[vdW-DF-cx] Na2MgZrSe4 [P2/m] (remark: doubtful: it includes the strain energy of another functional's geometry): formation energy = -1.31 eV atom⁻¹
[DFT (LDA)] ordered LaSe0.75S0.25At [Cm]: direction-averaged hole mass mh (harmonic mean) = 0.588 m_0
[DFT-PBEsol] Y3Lu3Al2O2 [Fmmm]: transverse wave speed cT in a polycrystalline solid = 2.766 km s⁻¹, Debye temperature (elastic) = 338.7 K
[DFT-PBEsol] KNa2Cu3P2 [R-3m]: direction-averaged hole mass mh (harmonic mean) = 0.271 m_0, polycrystalline shear modulus in the Voigt-Reuss-Hill approximation = 24.36 GPa, Hill-averaged Young's modulus = 60.37 GPa, elastic constant C11 = 71.24 GPa, elastic constant C12 = 20.70 GPa
[DFT-PBEsol] CaFe2Si2 [I4/mmm], uniaxially strained by -2% along [100] (remark: without LO-TO splitting): ω_max(Γ) = 420 cm⁻¹
[DFT-PBEsol] Rb4Na2PAs [P-6m2]: average volume per atom = 34.0 A^3/atom
[hybrid DFT (HSE06)] AuCu4In [P3m1]: average volume per atom = 15.2 A^3/atom
[r²SCAN+D3(BJ)] Sb2Se2Te [R3m], uniaxially strained by +0.5% along [0001]: average volume per atom = 28.9 A^3/atom; vs measured: unstrained Sb2Se2Te (R3m): volume = 28.79 Å³/atom (diffraction)
[DFT (r2SCAN)] SrInGaSnO6 [R3], constrained to the SrAlInSnO6 lattice: average nearest-neighbor distance = 2.037 Å, average distance from the Ga site to its 6 nearest neighbors = 2.001 Å
[r²SCAN+D3(BJ)] MgIn2HfO6 [R3]: total (electronic + ionic) dielectric constant = 13.3
[DFT (r2SCAN)] In2AlAs2Sb [P3m1], constrained to the In2AlP2Sb lattice (remark: doubtful: the gap is so narrow that the bands may be crossed or inverted): calculated band-gap energy = 0.12 eV
[evGW0@r²SCAN] ScBi3Se6 [R3m]: calculated band-gap energy = 1.13 eV
[DFT (LDA)] LaZnGe [P-6m2]: average volume per atom = 21.9 A^3/atom
[DFT (r2SCAN)] ScAl5N6 [P3m1], biaxially strained by -1.5% in the (0001) plane (remark: without LO-TO splitting): ω_max(Γ) = 876 cm⁻¹
[DFT-PBEsol] orthorhombic LaScO3: lowest zone-centre optic mode frequency (negative when imaginary) = 90.20 cm⁻¹, mean high-frequency relative permittivity = 5.077, isotropically averaged refractive index n(λ → ∞) = 2.253; vs measured: LaScO3 (Pnma): refractive index = 2.15 (film, ellipsometry at 400 nm)
[GFN1-xTB (tight binding)] Cu3AgBr4 [P-43m]: me* = 0.43 m_0
[DFT (r2SCAN)] In4SbBi3 [P-43m]: theoretical density = 6.650 g/cc, average nearest-neighbor distance = 2.884 Å, a-axis lattice constant = 6.707 Å, average distance from the Sb site to its 4 nearest neighbors = 2.864 Å
[DFT-PBEsol] MgSnO3 [C2/m]: average volume per atom = 11.9 A^3/atom
[DFT (r2SCAN)] Zr2CrZn3 [R-3m]: net magnetic moment μ = 0.00 μB per atom
[DFT (r2SCAN)] SrRh2As2 [I4/mmm], uniaxially strained by +1.2% along [001]: mean ε_trans = -0.340 %
[hybrid DFT (HSE06)] CaZn2 [Fd-3m]: near-Fermi-level density of states (DOS, window half-width ≈ 0.2 eV) = 0.445 states/eV per atom
[PET-OMAD-S (machine-learned potential)] TiAl [P-6m2]: elastic constant C44 = 70.36 GPa, VRH Poisson's ratio = 0.242, longitudinal sound velocity vl (polycrystalline) = 6.414 km s⁻¹, transverse wave speed cT in a polycrystalline solid = 3.741 km s⁻¹, Debye temperature (elastic) = 489.8 K; vs measured: TiAl (γ, P4/mmm): Poisson's ratio = 0.238
[DFT (r2SCAN)] BaSrCu2P2 [P-3m1]: lowest zone-centre optic mode frequency (negative when imaginary) = 82.86 cm⁻¹
[LDA+U] GdIr2Si2 [I4/mmm], (001)-plane biaxial strain: +2%, cell clamped out of plane: near-Fermi-level density of states (DOS, window half-width ≈ 0.4 eV) = 0.361 states/eV per atom, max. atomic spin moment ms = 6.931 Bohr magnetons